First-principles data

beryllium hydroxide (No. 5); r²SCAN+rVV10; net spin moment 0.0 Bohr magnetons per atom
NdIr4B4 (P42/n); DFT-PBE (remark: 4f moments left out); net spin moment 0.0 Bohr magnetons per atom
Co₄Cr₁₆O₃₉ (cobalt chromium oxide) (No. 25); r²SCAN+U (remark: the magnetic order is undecided); net spin moment 0.5 Bohr magnetons per atom
barium selenite (No. 11); DFT-PBE; net spin moment 0.0 Bohr magnetons per atom
MnNiSb (manganese nickel antimonide) (No. 194); DFT-r2SCAN; net spin moment 1.3 Bohr magnetons per atom [experimental value: MnNiSb (C1_b half-Heusler, F-43m): saturation moment per atom 1.33 μB]
AgMnSeI (Cc); DFT-r2SCAN; net spin moment 0.0 Bohr magnetons per atom
CuZnBS₃ (No. 20); DFT-HSE06; net spin moment 0.0 Bohr magnetons per atom
HgCd2F6 (I4/mmm); DFT-r2SCAN; net spin moment 0.0 Bohr magnetons per atom
Li₅Cr₃O₈ (lithium chromium oxide) (No. 5); DFT-r2SCAN; net spin moment 0.4 Bohr magnetons per atom
LiLu2NbO6 (P21); DFT-HSE06; net spin moment 0.0 Bohr magnetons per atom
sodium ozonide (No. 44); DFT-PBE; net spin moment 0.0 Bohr magnetons per atom
LiMg₃Mn₂Te₆ (lithium magnesium manganese telluride) (No. 1); DFT-r2SCAN; net spin moment 0.0 Bohr magnetons per atom
Ca2ScSbO6 (P21/c); DFT-r2SCAN; net spin moment 0.0 Bohr magnetons per atom
MnCoNiGe (F-43m); DFT-PBEsol; net spin moment 1.1 Bohr magnetons per atom [experimental value: MnCoNiGe (alloy, Fm-3m): saturation moment per atom 1.025 μB (5 K, magnetisation isotherm to 50 kOe)]
AlSb₂Te₂Br₅ (No. 2); r²SCAN+D4; net spin moment 0.0 Bohr magnetons per atom
TaRhB (tantalum rhodium boride) (No. 63); DFT-r2SCAN (remark: the magnetic order is undecided); net spin moment 0.0 Bohr magnetons per atom